Task: estimate the DFT (r2SCAN) result for SnInAgS4 in Imma.
Answer: formation energy -0.56 eV/atom

Task: estimate the DFT (r2SCAN) result for gray tin (Sn).
Answer: formation energy 0.00 eV/atom
Measurements on it find a formation enthalpy of -2.1 kJ/mol (grey, 298 K).

Task: estimate the DFT (r2SCAN) result for Cu4RbS3 in P4/mmm.
Answer: formation energy -0.52 eV/atom

Q: What does r2SCAN+U+rVV10 give for CrF5 in Pbcm?
A: The formation energy is -2.29 eV/atom.
In experiments on it, the formation enthalpy is -1244 kJ/mol (give or take 0.021, at 298 K, from gas-phase and heterogeneous equilibria).

Task: estimate the DFT (r2SCAN) result for Al in P6/mmm.
Answer: formation energy 0.35 eV/atom

Q: What does r2SCAN+rVV10 give for InLi in Fd-3m?
A: The formation energy is -0.35 eV/atom.

Q: What does r2SCAN+U give for MnMgNa2O4 in P2/m?
A: The formation energy is -2.21 eV/atom.

Q: What does DFT (r2SCAN) give for D024 Pd3Ti?
A: The formation energy is -0.66 eV/atom.
When it is measured, the formation enthalpy is -260 kJ/mol.